With HSE06, we obtain for Be2Li2SbAs in P3m1, #156 a computed Eg^dir of 1.80 eV and a computed band gap including spin-orbit coupling of 1.28 eV.

Experiment gives TlCl (CsCl structure, Pm-3m) a smallest direct gap of 3.41 eV (4.2 K, X6+ to X6-). With r²SCAN+rVV10, we obtain for TlCl in Cmcm, #63 a computed Eg^dir of 2.75 eV.

In the lab, AlGaCu2Te4 (alloy, I-42d) shows a band gap of 1.42 eV (nanostructure). With HSE06, we obtain for AlGaCu2Te4 in I-42m, #121 a computed Eg^dir of 1.12 eV, a crystallographic density Dx of 5.52 g/cm^3 and a decomposition energy ΔEd (compound minus competing phases) of 11 meV per atom.

Calculations on RhBiSe in P213, #198 with HSE06 yield a computed Eg^dir of 1.04 eV.

Calculations on TlCuSe in P4/nmm with HSE06 yield a computed Eg^dir of 1.42 eV.

Calculations on Tl2HfSe3 in P21/m with r²SCAN+rVV10 yield a computed Eg^dir of 0.78 eV.

When GaSeBr (phase not stated) is measured, the density is 3.96 g/cm³. With HSE06+D3, we obtain for GaSeBr in R3m, #160 a computed Eg^dir of 2.72 eV and a crystallographic density Dx of 4.77 g/cm^3.

Measurements on PtK2I6 (P4/mnc) find an optical gap of 1.36 eV (powder). Calculations on vacancy-ordered double perovskite PtK2I6 in Fm-3m, #225 with HSE06 yield a computed Eg^dir of 1.12 eV.

As measured, Bi2Te3 (R-3m) has a smallest direct gap of 0.18 eV. Calculations on Bi2Te3 in P-3m1 with HSE06 yield a computed Eg^dir of 1.06 eV.

With HSE06, we obtain for IrCaKH6 in F-43m, #216 a computed Eg^dir of 4.59 eV.

With HSE06+D3, we obtain for AlGeSe in P-3m1 a computed Eg^dir of 1.53 eV, a crystallographic density Dx of 4.24 g/cm^3 and a decomposition energy ΔEd (compound minus competing phases) of 13 meV per atom.

Calculations on Bi3La2Te3I9 in Cm, #8 with HSE06+D3 yield a computed Eg^dir of 1.13 eV, a crystallographic density Dx of 6.34 g/cm^3 and a decomposition energy ΔEd (compound minus competing phases) of 81 meV per atom.